{"compound": "Sn2VNb4Si", "space_group": "I4/mcm", "method": "GGA-PBEsol", "remark": "the magnetic order is undecided", "net moment [μB/atom]": 0.00}
{"compound": "HgLi2O2", "space_group": "I4/mmm", "method": "HSE", "calculated least direct gap [eV]": 2.12}
{"compound": "β-stannous fluoride", "space_group": "P212121", "method": "HSE", "calculated band gap [eV]": 4.21}
{"compound": "B-doped Si (10^18.9 cm⁻³) grown at 1100 °C", "method": "VASP (PBEsol)", "remark": "in holes, at the solubility limit", "log10 of the doping limit per cm³": 20.08}
{"compound": "CaLuO4B", "space_group": "Pnma", "method": "r2SCAN+rVV10", "net moment [μB/atom]": 0.00}
{"compound": "SnPtMgLi", "space_group": "F-43m", "method": "r2SCAN+rVV10", "energy of formation [eV/atom]": -0.70}
{"compound": "HfO2: monoclinic HfO2 with 2 Ta added, and 2 Hf and 1 O removed, in charge state +2, structure a852cc", "method": "r²SCAN", "energy from the start [eV]": -0.58}
{"compound": "InPtEr", "space_group": "P-62m", "method": "r²SCAN", "density [g/cm³]": 12.47, "energy above competing phases [meV/atom]": -63, "states at Fermi level [per eV per atom]": 0.67}
{"compound": "(100)-oriented half-Heusler RuZrSb surface", "method": "r2SCAN+rVV10", "work function [eV]": 3.67}
{"compound": "double perovskite AgTlCs2Cl6", "method": "HSE", "calculated least direct gap [eV]": 0.66, "experimental value": "band gap 1.96 eV (double perovskite, direct, parity-forbidden transition)"}
{"compound": "Ca2AsI", "space_group": "R-3m", "method": "r2SCAN+rVV10", "volume [Å³/atom]": 30.4, "experimental value": "volume 31.10 Å³/atom (diffraction)"}
{"compound": "WS2, doped with 10^20.56 cm⁻³ Nb, grown at 1050 °C with anion share 0.8", "method": "VASP (PBEsol with hybrid band edges)", "log10 of the holes per cm³": 20.56, "supersaturation [eV]": 0.0666}
{"compound": "(11-1)-oriented GaRh2La2 surface", "space_group": "C2/c", "method": "RPBE", "remark": "on (11−1), nearest to La and Rh", "barrier to splitting gaseous N2 in RPBE [eV]": 0.26, "barrier to splitting adsorbed N2 in RPBE [eV]": 0.99, "transition-state energy for splitting N2 in RPBE [eV]": 0.26}
{"compound": "TiLi2TeO6", "space_group": "R-3", "method": "r²SCAN", "net moment [μB/atom]": 0.00}
{"compound": "Ce4H(NH2)3N4", "space_group": "Pm", "method": "GGA-PBEsol", "volume [Å³/atom]": 10.7}
{"compound": "(10-11)-oriented Os3W2TiN2 surface", "space_group": "P-3m1", "method": "r²SCAN", "surface energy [J/m2]": 3.10}
{"compound": "Ba center in GaN", "method": "VASP (PBE)", "level above the valence edge [eV]": 0.8466, "DLTS peak temperature [K]": 517, "luminescence energy [eV]": 2.26, "radiative electron capture coefficient [10⁻¹³ cm³/s]": 0.519}
{"compound": "GaAl3O6", "space_group": "Cm", "method": "HSE", "calculated least direct gap [eV]": 5.88, "experimental value": "GaAl3O6 (alloy, R-3c): band gap 7.88 eV (film, XPS energy-loss onset)"}
{"compound": "CuGaSe2, doped with 10^19 cm⁻³ Be, grown at 880 °C with anion share 0.62 and copper share 1", "method": "HSE (33% exact exchange)", "acceptor level [eV]": 0.0408}
{"compound": "AlHF2", "space_group": "P-1", "method": "r2SCAN+rVV10", "hole self-trapping energy [eV]": 1.27, "depth of the self-trapped hole's level [eV]": 3.97}
{"compound": "ScAgP2S6", "space_group": "P-31c", "method": "HSE06+D3", "calculated band gap [eV]": 2.95}
{"compound": "D03 Mg3La", "method": "r²SCAN", "energy of formation [eV/atom]": -0.15, "experimental value": "formation enthalpy -53.6 kJ/mol"}
{"compound": "H3CO–Si(NH)(O)–S–Si–NH2 dimer configuration under an applied strain of +1.5%", "method": "GGA-PBE", "strain and crowding energy [eV per dimer]": 1.15, "ionisation energy [eV]": 3.90}
{"compound": "Ba2NH3", "space_group": "P3m1", "method": "r²SCAN", "energy of formation [eV/atom]": -0.65}